* Li₁₀Ni₂Pt₃Sb₅ (C2): r2SCAN meta-GGA density 7.61 g/cm³, energy above competing phases 25 meV/atom, cohesive energy 3.38 eV/atom, states at Fermi level 0.34 per eV per atom
* GaMn₂Ni₄Sn (R3̄m): r2SCAN meta-GGA formation energy -0.30 eV/atom
* LiRb₂Sb₂Sc (P4̄m2): r2SCAN meta-GGA formation energy -0.85 eV/atom
* BiOSe (C2/m): r2SCAN+D4 theoretical band gap 0.77 eV
* ceria (CeO2) (Fm-3m): r2SCAN+U magnetic moment 0.00 μB/atom
* Cl₈S₃Se₃Ti₅ (P3): r2SCAN+rVV10 density 2.90 g/cm³, energy above competing phases 27 meV/atom, cohesive energy 4.40 eV/atom
* pyrite-type O₂Pb: r2SCAN meta-GGA mass that the first step gives off as O2 4.5 %
* CsCu₂S₄V (Ama2): DFT (PBE) density 3.62 g/cm³, cohesive energy 4.04 eV/atom
* CrGeO₆W (P4₂nm): DFT (PBE) largest atomic moment 2.14 μB, magnetisation 0.00 T, lead of parallel spins over the best other order -59 meV per magnetic atom
* Au₂CdSc (Fm3̄m): r2SCAN meta-GGA bulk modulus 114 GPa
* Cs2NaPbF6 (Fm-3m): r2SCAN+U formation energy -2.74 eV/atom
* BeO₃Si (C222₁): r2SCAN0 volume 9.2 Å³/atom
* F₆KLuYb (P6̄): DFT (PBEsol) PBEsol gap of the bands other than f, at the valence in the Hubbard-I limit 7.0 eV
* P₂Sn₂Sr (P6₃/mmc): r2SCAN meta-GGA theoretical band gap 0.83 eV
* ordered Na₀.₅Li₀.₅AlTe₂ (I4̄): HSE06 hybrid DFT volume 32.3 Å³/atom
* B₆HoTi₂ (P6/mmm): DFT (PBE) formation energy -0.90 eV/atom
* AsBaFZn (P4/nmm): r2SCAN meta-GGA volume 21.4 Å³/atom
* AsGd₃Rb₂S₄ (P6₃/mmc): DFT (PBE) largest atomic moment 6.89 μB, magnetisation 0.00 T, lead of parallel spins over the best other order -4 meV per magnetic atom
* BaHgO2 (P6322): r2SCANh formation energy -1.72 eV/atom
* AuCuI₂ (C2/m): r2SCAN+rVV10 formation energy -0.06 eV/atom
* Cs₂O₁₂ThU₃ (Fmmm): r2SCAN meta-GGA magnetic moment 0.00 μB/atom
* HeO₂Si (P4̄m2): PBE0 magnetic moment 0.00 μB/atom
* MgPd₂Sr₂ (Immm): r2SCAN meta-GGA magnetic moment 0.00 μB/atom
* CsI₇Nb₂ (Fdd2): r2SCAN+rVV10 largest atomic moment 0.64 μB, magnetisation 0.00 T, lead of parallel spins over the best other order -4 meV per magnetic atom
* Mn₂S₁₀Sc₇ (C2/m): r2SCAN+rVV10 mean voltage with Li down to 0.05 V 0.38 V, capacity for Li down to 0.05 V 719 mAh/g, change of volume with Li down to 0.05 V 89 %
* BaBeO₄Ti (P6₃): r2SCAN meta-GGA volume 14.4 Å³/atom
* Cu₃NbSTe₃ (R3m): HSE06 hybrid DFT theoretical band gap 1.44 eV
* AsFNi₂O₄ (I4₁/amd): r2SCAN+U largest atomic moment 1.72 μB, magnetisation 0.00 T, lead of parallel spins over the best other order -8.7 meV per magnetic atom
* scheelite-type KLaMo₂O₈ (I4̄): r2SCAN meta-GGA magnetic moment 0.00 μB/atom
* OTi₃ (Cmmm): r2SCAN meta-GGA volume 13.3 Å³/atom [experiment: OTi3 (P-31c): volume 13.72 Å³/atom (diffraction)]
* Cr4F11 (C2/c): r2SCAN+U density 3.43 g/cm³, energy above competing phases 42 meV/atom
* Au₅MgPr₃ (P6₃/mcm): r2SCAN meta-GGA formation energy -0.78 eV/atom